crystal, space group, case, method, remark, result, experimental value
tetragonal AgCo2, I4/mmm, -1.2% equibiaxial strain in (001), EAM (force field), -, strain-induced change in total energy 1.477 meV per atom; average in-plane stress (σ_xx + σ_yy)/2 (tensile > 0) -1.524 GPa, -
HfCrC, P3m1, -, PBEsol, -, DOS near E_F (about ±0.2 eV) 0.895 states/eV per atom; average electron speed at the Fermi level 2.050 10⁵ m/s; spin polarization near the Fermi level -20.78 %; largest single-site spin moment (m_max) 0.680 Bohr magnetons; Drude plasma energy ħω_p averaged over directions 3.218 eV; in-plane Drude plasma frequency 3.584 eV, -
orthorhombic yttrium tantalate, Pmn21, -, SevenNet-l3i5 (machine-learned potential), without LO-TO splitting, highest optical phonon frequency at Γ 932 cm^-1, "YTaO4 (C2/c): highest zone-centre phonon 825 cm⁻¹ (powder, Raman at room temperature)"
ScSbSeTe2, -, "sheet, -2.4% biaxial strain in its plane", HSE06, doubtful, electron affinity (EA) 4.48 eV, -